crystal & space group & system & method & remark & result & measured \\
\hline
TaVSSe3 & P3m1 & on the lattice of TaSnSSe3 & r2SCAN+rVV10 & - & magnetic moment per atom 0.19 μB/atom & - \\
Ba5 Ga6 & P$\bar{6}$m2 & in the unit cell of Ba$_5$Al$_6$ & DFT-PBEsol & - & DOS within ~0.4 eV of E$_F$ 0.616 states/eV per atom; modulus of rigidity (Hill average) 17.29 GPa; VRH Young's modulus 41.88 GPa; elastic stiffness coefficient c$_{11}$ 50.48 GPa; elastic stiffness coefficient c$_{12}$ 8.86 GPa; elastic stiffness coefficient c$_{13}$ 13.32 GPa & - \\
In1 Rb1 S2 & R$\bar{3}$m & - & DFT-PBEsol & - & D$_{calc}$ 4.425 g/cm³; mean distance to the closest neighbouring atom 2.808 Å; a-axis lattice constant 3.906 Å; c 22.53 Å; mean bond length between the In site and its 6 nearest neighbours 2.659 Å & - \\
Cd4 S1 Se2 Te1 & P1 & P1 ordering, 80% unlike pairs & PET-OMat-S (machine-learned potential) & - & formation energy from the elements -0.57 eV/atom & - \\
Al2 Cr1 Ge1 & I4/mmm & applied [100]–[001] shear of +1.8% & PBEsol+DMFT & - & largest screened d-shell local moment in the paramagnetic phase 1.820 Bohr magnetons; maximum instantaneous local moment of a d shell 2.564 Bohr magnetons & - \\
Al1 As2 In2 Sb1 & P$\bar{3}$m1 & in the unit cell of In$_2$AlP$_2$Sb & optB88-vdW & - & DOS within ~0.2 eV of E$_F$ 0.465 states/eV per atom & - \\
TiSe$_2$ (titanium diselenide) & P6$_3$mc & - & rev-vdW-DF2 & - & B$_0$ 36 GPa & - \\
VTe$_2$ (vanadium ditelluride) & P6$_3$mc & - & rev-vdW-DF2 & - & a-axis lattice constant 3.583 Å; c 13.57 Å; D$_{calc}$ 6.740 g/cm³; mean distance to the closest neighbouring atom 2.695 Å; shortest center-to-vertex distance in the Te coordination polyhedron 2.694 Å; longest Te–X distance (X = first-shell neighbor) 2.697 Å & - \\
Cs3 O4 Sb1 & Imm2 & - & DFT-PBEsol & - & CBM effective mass 0.42 m_0 & - \\
Ga1 In4 N4 Sb1 & R3m & - & rev-vdW-DF2 & - & DOS within ~0.2 eV of E$_F$ 0.144 states/eV per atom & - \\
SiH$_3$Cl (monochlorosilane) & Cmc2$_1$ & - & rVV10 & - & CBM effective mass 0.65 m_0 & - \\
OsBi6O12 & R-3 & - & rev-vdW-DF2 & - & formation energy from the elements -1.34 eV/atom & - \\
Ba1 Br1 Te1 & Immm & - & PET-OMAD-S (machine-learned potential) & without LO-TO splitting & highest Γ-point phonon frequency 123 cm⁻¹ & - \\
Bi1 Hf2 Na1 O6 & C2/m & - & MACE-MPA-0 (machine-learned potential) & - & lowest zone-center optical phonon frequency (negative if imaginary) -25.39 cm⁻¹ & - \\
Nb1 Re1 S4 & R3m & - & r2SCAN+D3(BJ) & doubtful: it includes the strain energy of another functional's geometry & formation energy from the elements -0.86 eV/atom & - \\
Cd1 Ga1 Sb1 Se1 & R3m & - & vdW-DF2 & - & elastic stiffness coefficient c$_{44}$ 15.57 GPa; Voigt-Reuss-Hill Poisson ratio ν$_{VRH}$ 0.279; longitudinal acoustic velocity (polycrystalline average) 3.482 km/s; transverse acoustic velocity v$_T$ in polycrystalline form 1.928 km/s; elastic Debye temperature θ$_D$ 200.1 K & - \\
N5 Nb4 Ti1 & C2/m & - & DFT-PBEsol & - & mean atomic volume 10.3 A^3/atom & - \\
Ni3 O5 Sr2 & Cmmm & - & DFT-PBEsol & - & DOS within ~0.2 eV of E$_F$ 0.654 states/eV per atom; spin polarization ratio near the Fermi energy -36.98 %; maximum local spin moment 0.307 Bohr magnetons & - \\
C1 Ta1 Ti2 & Cmmm & - & hybrid DFT (HSE06) & doubtful: it includes the strain energy of another functional's geometry & formation energy from the elements -0.51 eV/atom & - \\
Ca2 Mo2 N1 O5 & P4/mmm & - & hybrid DFT (HSE06) & - & mean atomic volume 11.9 A^3/atom & - \\
La2 Mg2 O1 Sb2 & I4/mmm & - & DFT (LDA) & - & formation energy from the elements -1.50 eV/atom & - \\
Br1 Cl2 Li2 Rb1 & Immm & uniaxially strained by -0.8% along [010] & DFT-PBEsol & - & elastic strain energy 0.120 meV/atom; longitudinal stress in uniaxial tension (+) or compression (−) -0.204 GPa & - \\
Ag2 Ge1 S3 & Cmc2$_1$ & biaxial ε$_∥$ = +0.8%, (100) plane & DFT (r2SCAN) & - & mean atomic volume 22.4 A^3/atom & unstrained Ag2 Ge1 S3 (Cmc21): volume = 22.06 Å³/atom (diffraction) \\
YTi3N4 & P63/mmc & - & DFT (LDA) & doubtful: it includes the strain energy of another functional's geometry & formation energy from the elements -2.08 eV/atom & - \\